DFT results

At the PBEsol level, rutile SnO₂ (P4₂/mnm, tetragonal) shows a C13 of 144.1 GPa, a C33 of 405.9 GPa, a C44 of 89.62 GPa and a polycrystalline Poisson's ratio ν (Hill average) of 0.301. Experiment gives SnO2 (P42/mnm) a C13 of 156 GPa (single crystal, ultrasonic pulse superposition), a C33 of 449.6 GPa (single crystal), a C44 of 103.1 GPa (single crystal, 300 K) and a Poisson's ratio of 0.29 (298 K).
According to PBEsol, wurtzite CdS (P6₃mc, hexagonal) has a C13 of 45.40 GPa, a C33 of 95.75 GPa, a C44 of 15.00 GPa, a polycrystalline Poisson's ratio ν (Hill average) of 0.372, a speed of sound (longitudinal, polycrystalline) of 4.187 km/s and a speed of sound (shear waves, polycrystal) of 1.893 km/s. Measurements on CdS (P63mc) find a C13 of 47.9 GPa (hexagonal, single crystal, 293 K, ultrasonic), a C33 of 93.9 GPa (hexagonal (6mm), single crystal), a C44 of 14.89 GPa (hexagonal (6mm), single crystal), a Poisson's ratio of 0.38, a longitudinal speed of sound of 4.5 km/s (300 K) and a transverse speed of sound of 1.84 km/s (wurtzite).